DFT results

compound  space group  system  method  remark  result  lab value
Mn<sub>2</sub>Fe<sub>5</sub>Pd<sub>3</sub>  P2/m  -  TM  doubtful  volume 12.5 Å³ per atom  -
VFe4AlSi2  R3m  -0.8% uniaxial strain along [0001]  CHGNet 0.3.0 (machine-learned potential)  -  volume 11.1 Å³ per atom  -
WSiC2  P63mc  on the lattice of TiSiC2  r²SCAN  -  mean distance to the nearest neighbour 1.926 Å; mean distance from the W site to its 4 nearest neighbours 2.034 Å  -
C<sub>2</sub>H<sub>6</sub>S<sub>2</sub>  P2<sub>1</sub>2<sub>1</sub>2<sub>1</sub>  -  r2SCAN+D3(BJ)  -  volume 11.2 Å³ per atom  -
Co<sub>4</sub>Rh  I4/m  P = 8 GPa  r²SCAN  -  net moment 1.68 μB per atom  -
Cu2MnCl4  I-4  -  SCAN  -  mean electron mass 0.36 electron masses  -
TlBi2  P6/mmm  -  r2SCAN+D3(BJ)  -  bulk modulus 46 GPa  -
K<sub>2</sub>Ta<sub>2</sub>Se<sub>3</sub>S  P3m1  -  r²SCAN  -  elastic constant C33 145.1 GPa; elastic constant C44 42.31 GPa; Poisson's ratio (Hill average) 0.234; longitudinal speed of sound in a polycrystal 4.436 km/s; transverse speed of sound in a polycrystal 2.615 km/s; elastic Debye temperature 308.4 K  -
KRb5Au2Br4  C2/m, no. 12  -  HSE06  doubtful  mean electron mass 0.71 electron masses  -
In<sub>2</sub>Al<sub>2</sub>NAs<sub>3</sub>  P3m1  -  r²SCAN  -  energy of formation -0.32 eV per atom  -
Ga<sub>4</sub>AlAs<sub>2</sub>Sb<sub>3</sub>  Imm2  -  r²SCAN  -  energy of formation -0.31 eV per atom  -
CrMoCN  P3m1  biaxial ε<sub>∥</sub> = -2%, (0001) plane  SevenNet-l3i5 (machine-learned potential)  -  volume 9.4 Å³ per atom  -
Nb<sub>6</sub>MnIn  Pm-3  -  rMS-RPBEl  -  volume 17.3 Å³ per atom  -
SrNa<sub>2</sub>S<sub>2</sub>  P-3m1  cell parameters taken from SrAg<sub>2</sub>S<sub>2</sub>  r²SCAN  -  mean distance to the nearest neighbour 2.722 Å; mean distance from the Na site to its 4 nearest neighbours 2.681 Å  -
YSc2As3  I4/mmm  -  HSE06  -  calculated band gap 0.00 eV  -
YZr<sub>2</sub>Co<sub>4</sub>Zn  R-3m  -  r²SCAN  -  volume 15.7 Å³ per atom  -
disodium chromate  R-3  biaxial ε<sub>∥</sub> = +1%, (0001) plane  GGA-PBEsol  -  lowest optical phonon at the zone centre (negative if imaginary) 11.31 cm⁻¹; mean electronic relative permittivity 2.620; long-wavelength refractive index (mean over directions) 1.619; birefringence (extraordinary less ordinary index) 0.001  unstrained Na2CrO4 (Cmcm): refractive index = 1.765 (powder, at 589 nm, least principal value, grain immersion in white light)
HfAu<sub>2</sub>  I4/mmm  -  GGA-PBEsol  -  volume 17.9 Å³ per atom  -
LaMnSb<sub>2</sub>  P4/nmm  -  r²SCAN  -  density of states within about 0.2 eV of the Fermi level 0.754 states/eV per atom; largest spin moment on one atom 4.046 μB  -
Ca<sub>3</sub>FeNb<sub>2</sub>O<sub>9</sub>  P-3m1  P = 3 GPa  r²SCAN  -  density of states within about 0.4 eV of the Fermi level 0.143 states/eV per atom; spin polarisation near the Fermi level -92.16 %; largest spin moment on one atom 3.773 μB  -
AlY  Pm-3m  -  PET-MAD-S 1.6 (machine-learned potential)  -  bulk modulus 60 GPa  -
CsRbPb<sub>2</sub>Br<sub>6</sub>  P4/mmm  shear strain of +2.4% between the [110] and [001] directions  r²SCAN  -  energy relative to the unstrained cell 0.321 meV/atom; shear stress 0.103 GPa  -
Th<sub>4</sub>N<sub>2</sub>As<sub>2</sub>SO  C222  -  r²SCAN  -  mean electron mass 0.54 electron masses  -
xenon  Fm-3m  -  HISS  -  calculated smallest direct gap 7.858 eV  Xe (solid, Fm-3m): band gap = 9.3 eV (55 K)
Ta<sub>2</sub>Te<sub>9</sub>  C2/c  -  HSE06+D3(BJ)  -  calculated smallest direct gap 0.812 eV  -
Ir<sub>2</sub>CdGa  Fm-3m  -  GGA-PBEsol  -  mean distance to the nearest neighbour 2.687 Å; lattice constant a 6.205 Å; mean distance from the Cd site to its 8 nearest neighbours 2.687 Å  -
Ru2As3P  Pm  -1.2% biaxial strain in the (001) plane  GGA-PBEsol  -  energy relative to the unstrained cell 6.144 meV/atom; mean in-plane stress, positive in tension -4.973 GPa  -
Sn<sub>3</sub>GeO<sub>8</sub>  Pmmm  biaxial ε<sub>∥</sub> = -0.5%, (010) plane  LDA  -  hole mass (harmonic mean over directions) 1.599 m_e  -
MnFe3Co3  Fmm2  +2.4% uniaxial strain along [010]  PBEsol+DMFT  -  calculated band gap 0.00 eV  -
Fe<sub>7</sub>Co<sub>2</sub>  P-3m1  biaxial ε<sub>∥</sub> = +1.5%, (0001) plane  HSE06  -  calculated band gap 0.00 eV  -
C<sub>10</sub>H<sub>8</sub>N<sub>2</sub>S<sub>2</sub>  P2<sub>1</sub>/c  P = 1 GPa  HSE06+D3  -  longest distance from S to its first shell of neighbours 1.737 Å; change in volume -7.257 %  -
Zr2Ti2CrN5  Cm  spins parallel  r²SCAN  -  volume 10.4 Å³ per atom  -